Calculated properties

| formula | space group | system | theory | V/N [A^3/atom] | measured |
|---|---|---|---|---|---|
| Al$_3$GaO$_6$ | Cm | - | DFT (PBEsol) | 10 | - |
| RbPbIClBr | Pmmm | - | PET-MAD-S 1.6 (machine-learned potential) | 42 | - |
| molybdenum(IV) telluride | Pnnm | - | DFT (PBEsol) | 23 | MoTe2 (P63/mmc): volume 24.96 Å³/atom (diffraction) |
| hcp elemental chromium | - | - | PET-OMat-S (machine-learned potential) | 12 | Cr (Im-3m): volume 11.99 Å³/atom (diffraction) |
| Sn$_4$S$_2$SeTe | C2/m | - | DFT (r2SCAN) | 27 | - |
| TiNbGe$_2$ | Amm2 | - | DFT (PBE) | 17 | - |
| LiScAs2O7 | C2 | -1.2% uniaxial strain along [100] | PET-OMAD-S (machine-learned potential) | 13 | - |
| Pb$_2$Cd$_3$ZnSe$_6$ | P4/mmm | 1 GPa | DFT (PBEsol) | 23 | - |